Simulation summary

| Compound | Symmetry | Case | Theory | Remark | Result | experiment |
|---|---|---|---|---|---|---|
| W6PtAl | Pm-3 | - | HSE | without LO-TO splitting | top optical phonon 341 cm-1 | - |
| MoIr | No. 123 | - | SevenNet-l3i5 (machine-learned potential) | without LO-TO splitting | top optical phonon 196 cm-1 | - |
| YScInN$_3$ | No. 44 | - | PET-OMat-S (machine-learned potential) | - | energy of formation -1.13 eV/atom | - |
| Ga$_4$AlN$_4$P | No. 160 | - | GGA-PBEsol | - | volume 12.7 Å³/atom | - |
| ZrVW$_4$ | No. 216 | on the lattice of ZrNbW4 | LAK | - | density of states within about 0.2 eV of the Fermi level 0.545 states/eV per atom | - |
| LuScHf$_2$Ge$_8$ | No. 8 | - | r2SCAN+SOC | - | energy of formation -0.55 eV/atom | - |
| Al$_7$PSb$_6$ | No. 119 | - | GGA-PBEsol | doubtful | static permittivity 13.2 | - |
| FeGa$_2$S$_4$ | No. 164 | - | HSE | doubtful: it includes the strain energy of another functional's geometry | energy of formation -0.66 eV/atom | - |
| Al$_3$PAs$_2$ | No. 156 | - | HSE | - | calculated band gap 2.07 eV | - |
| Sn$_2$Cd$_3$STe$_4$ | No. 160 | - | HSE | - | calculated smallest direct gap 1.576 eV | - |
| AlNbO$_4$ | No. 216 | - | MACE-MPA-0 (machine-learned potential) | - | volume 24.4 Å³/atom | - |
| ZrNiGe half-Heusler | - | +3% biaxial strain in the (001) plane | r²SCAN | - | energy relative to the unstrained cell 25.66 meV/atom; mean in-plane stress, positive in tension 7.907 GPa | - |
| LaSi$_2$Al$_2$ | No. 139 | - | LDA | doubtful: it includes the strain energy of another functional's geometry | energy of formation -0.42 eV/atom | - |
| Ta | No. 229 | +2% uniaxial strain along [001] | GGA-PBEsol | - | resistivity times mean free path, ρλ (in the basal plane) 4.091 10⁻¹⁶ Ω m²; resistivity times mean free path, ρλ (along c) 4.342 10⁻¹⁶ Ω m²; energy relative to the unstrained cell 3.257 meV/atom; uniaxial stress, positive in tension 2.948 GPa | - |
| α-Li$_2$O | - | +3% uniaxial strain along [001] | BLYP | - | calculated band gap 5.16 eV | unstrained Li2O (Fm-3m): optical gap = 6.6 eV (optical absorption) |
| Ba$_2$AgSbO$_6$ | No. 87 | - | SevenNet-l3i5 (machine-learned potential) | - | shear modulus (Hill average) 29.64 GPa; Young's modulus (Hill average) 80.21 GPa; elastic constant C11 164.2 GPa; elastic constant C12 69.63 GPa; elastic constant C13 74.37 GPa; elastic constant C33 91.71 GPa | - |